DFT results

1. zavaritskite (BiOF) (space group P4/nmm): hybrid DFT (HSE06) calculated minimum direct band gap 4.55 eV, calculated E_gap with SO coupling 4.08 eV [experiment: band gap 3.64 eV (optical gap), band gap 3.4 eV]
2. cubic Na4Tl4Al6Si6O24BrF (space group P23): DFT (r2SCAN) elastic shear modulus 26 GPa, modulus of elasticity in tension 69 GPa
3. Na2NiF4 (space group Pbam): DFT (r2SCAN) elastic shear modulus 31 GPa, modulus of elasticity in tension 81 GPa
4. orthorhombic LiIn3GaP3TeS (space group Imm2), temperature: 300: r2SCAN+rVV10 largest principal value of the r2SCAN BTE lattice thermal conductivity tensor at 300 K 15.34 W/(m·K), average LTC at 300 K excluding isotope scattering, from r2SCAN Boltzmann transport calculations 11.19 W/(m·K), four-phonon scattering fraction for heat-carrying modes at 300 K from the Boltzmann transport equation with r2SCAN 21.9 %, phonon MFP at 50% of cumulative κL at 300 K from the Boltzmann transport equation with r2SCAN 72.7 nm, r2SCAN phonon thermal conductivity in the a direction at 300 K from Boltzmann transport theory 14.29 W/(m·K), κph(300 K) parallel to b from the Peierls–Boltzmann equation at the r²SCAN level 15.34 W/(m·K)
5. tetragonal MgZn3Si4P8 (space group P-4): r2SCAN+rVV10 atomic volume 19 Å^3/atom
6. InSb3O6 (space group C2): r2SCAN+rVV10 atomic volume 15 Å^3/atom
7. monoclinic TiNbO3N (space group P2_1): DFT (r2SCAN) net magnetic moment μ 0.0 Bohr magnetons per atom
8. CuAl2Si2As5 (space group C2), (051) surface: DFT (r2SCAN) (remark: may be polar) γ_surf 0.8 J m-2
9. rhombohedral Sr3Ca3Pb2O8 (space group R3m): DFT (r2SCAN) atomic volume 16 Å^3/atom
10. hexagonal BaO (space group P6_3/mmc): DFT (r2SCAN) density ρ 5.12 g/cc, cohesive energy Ec 5.16 eV atom⁻¹ [experiment: BaO (Fm-3m): cohesive energy 5.0837 eV per atom (0 K); BaO (rock salt, Fm-3m): density 6.001 g/cm³ (296 K, X-ray density)]
11. tetragonal Gd2Mo2O7 (space group I4_1/a): r2SCAN+U heat of formation -2.9 eV atom⁻¹
12. Ir5Al3 (space group P4/mmm), (104) surface: DFT (r2SCAN) work function Φ 5.2 eV
13. rhombohedral AuScS2 (space group R-3m): DFT (r2SCAN) heat of formation -1.4 eV atom⁻¹
14. Y5SiTe5 (space group C2/m): r2SCAN+rVV10 atomic volume 31 Å^3/atom
15. cubic Hg4Ni4OF13 (space group F-43m): DFT (r2SCAN) bulk modulus B 109 GPa
16. W5Cu2Al13 (space group I4/m): DFT (r2SCAN) density ρ 8.03 g/cc, energy relative to the most stable decomposition products -7 meV atom⁻¹, cohesive energy Ec 4.92 eV atom⁻¹, density of states at the Fermi level 0.21 per eV per atom